- C1 Ge1, 2D form, ε_xx = +1.6%, other strain components zero, x ∥ shortest lattice vector: PET-MAD-S 1.6 (machine-learned potential) (remark: without LO-TO splitting) highest-frequency Γ mode without LO–TO splitting 821 cm-1
- Ba1 Cd1 F1 P1 (P4/nmm, #129): PET-MAD-S 1.6 (machine-learned potential) volume 22 Å^3/atom
- SiO2 (C2/c), -3% uniaxial strain along [010]: PBEsol volume 15 Å^3/atom; vs measured: unstrained SiO2 (C2/c): volume 17.22 Å³/atom (diffraction)
- Cl6 Cs3 Sc1 (Fm3̄m, #225), fixed Rb₃ScCl₆ cell: PBEsol theoretical VBM–CBM gap 4.2 eV
- Hf1 O8 Ti3 (Cm, #8), -0.75% isotropic strain within the (001) plane: GFN1-xTB (tight binding) volume 11 Å^3/atom
- ZrSnSe4, sheet, +0.75% biaxial strain in its plane: r2SCAN ⟨d_NN⟩ 2.701 Å, distance between the outermost atomic planes 3.119 Å, minimum first-shell coordination distance d_min of Zr 2.698 Å, distance from Zr to its farthest first-shell neighbor 2.759 Å
- Mg2 O8 Pt3 (R3̄m, #166), +2% isotropic strain within the (101̄0) plane: MACE-MPA-0 (machine-learned potential) volume 12 Å^3/atom
- Pt: rSCAN DOS within ~0.2 eV of E_F 1.780 states/eV per atom, Fermi-surface average of v_F 4.258 10⁵ m/s, Hill shear modulus 51.61 GPa, Young's modulus (Voigt–Reuss–Hill average) 145.6 GPa, C11 329.2 GPa, C12 243.3 GPa; vs measured: shear modulus 61 GPa (polycrystal, 291 K, pure, cast), Young's modulus 173 GPa (fcc, 293 K), C11 347 GPa (cubic, single crystal, 298 K), C12 251 GPa (fcc)
- Al1 In1 N7 Sc5 (Cm, #8), -2.4% isotropic strain within the (001) plane: PBEsol electron effective mass 0.42 m_e
- Ga1 N3 Sc2 (P3̄m1, #164): PET-OMat-S+D3(BJ) (machine-learned potential) volume 11 Å^3/atom
- Co1 Fe1 La2 Si2 (P4̄m2, #115), -0.5% isotropic strain within the (100) plane: PBE volume 20 Å^3/atom
- As5 Ga4 In1 (R3m, #160): GFN1-xTB (tight binding) lowest Γ-point phonon frequency excluding acoustic modes (imaginary reported as negative) 22.87 cm-1
- Ge1 Si1 Sn2 (P4̄m2, #115), -1.5% isotropic strain within the (001) plane: r²SCAN+rVV10 volume 27 Å^3/atom
- AgCrHfS4 (P2/m): PBEsol heat of formation -0.9 eV per atom
- O5 Sb1 Ta1 (I4mm, #107), at 2 GPa: PBEsol theoretical VBM–CBM gap 1.9 eV
- F7 Rb3 Ti1 (P4/mbm, #127), +1% isotropic strain within the (001) plane: PBE+D2 theoretical VBM–CBM gap 3.1 eV